PBE+D3(BJ) gives hafnium(IV) selenide (P63/mmc, hexagonal) an average volume per atom of 24 Å³ per atom.
GGA-PBEsol predicts that MnBaPAs (I4/mmm, tetragonal) (at 0.5 GPa) has an average volume per atom of 22 Å³ per atom.
Experiment gives PdLi (P-6m2) a volume of 13.85 Å³/atom (diffraction). WC predicts that PdLi (P-6m2, hexagonal) has an average volume per atom of 14 Å³ per atom.
GGA-PBEsol predicts that ordered TaGa0.5Al0.5 (Pmmm, orthorhombic) (-1.5% biaxial strain in the (001) plane) has an average volume per atom of 16 Å³ per atom.
In the lab, Zn (P63/mmc) at ambient pressure shows a volume of 15.21 Å³/atom (diffraction). PET-OMAD-S (machine-learned potential) predicts that hcp zinc metal (P63/mmc, hexagonal) (at 8 GPa) (remark: doubtful: it relaxed to a cell whose proportions differ from the given one's by over 8%) has an average volume per atom of 13 Å³ per atom.
PET-MAD-S 1.6 (machine-learned potential) gives Ti5C2N3 (R-3m, rhombohedral) an average volume per atom of 10 Å³ per atom.
In the lab, Cd3P2 (Pn-3m) shows a volume of 22.25 Å³/atom (diffraction). PET-MAD-S 1.6 (machine-learned potential) predicts that tricadmium diphosphide (P-3m1, trigonal) has an average volume per atom of 21 Å³ per atom.
PBE+D3(BJ) gives ordered In0.25Ga0.75Te0.375Se0.625 (P3m1, trigonal) an average volume per atom of 28 Å³ per atom.
GGA-PBE gives MnCu5 (P2/m) (+0.75% uniaxial strain along [001]) an average volume per atom of 12 Å³ per atom.
revPBE+D3(BJ) predicts that BaCsSb4 (Pm, monoclinic) (-0.5% biaxial strain in the (100) plane) has an average volume per atom of 38 Å³ per atom.
PBE+D3(BJ) predicts that WMoS2Se2 (P-6m2) (-1.5% biaxial strain in the (0001) plane) has an average volume per atom of 18 Å³ per atom.
SevenNet-0+D3(BJ) (machine-learned potential) gives In4GaAl2P7 (R3m) (-1.5% uniaxial strain along [11-20]) an average volume per atom of 23 Å³ per atom.